Formula & Symmetry & System & Theory & Calculated energy gap [eV] & experimental value \\
\hline
rhombohedral MoCu2I6 & R-3 & - & PBEsol+DMFT & 0.00 & - \\
tetragonal In2CuAgS4 & I-42m & [001]–[110] shear strain: +2.25% & DFT-HSE06 & 1.21 & - \\
rhombohedral CoFe3Si4 & R3 & - & DFT-PBEsol & 0.00 & - \\
hexagonal RuZr6TeSe & P-6 & - & DFT-r2SCAN & 0.00 & - \\
C8H6Cl2N2 & Pca21 & - & HSE06+D3 & 4.17 & optical gap = 3.8 eV (single crystal, along b, 294 K, polarized transmittance) \\
In3GaSe3S & Cm & - & v2-sregTM & 0.98 & - \\
andalusite (Al2SiO5) & - & pressure: 4 GPa & GW (G0W0@HSE06) & 8.32 & Al2SiO5 (andalusite, Pnnm) at ambient pressure: band gap = 9.2 eV (300 K, normal-incidence specular reflectance) \\
orthorhombic Ni2TaB4 & Immm & - & DFT-HSE06 & 0.00 & - \\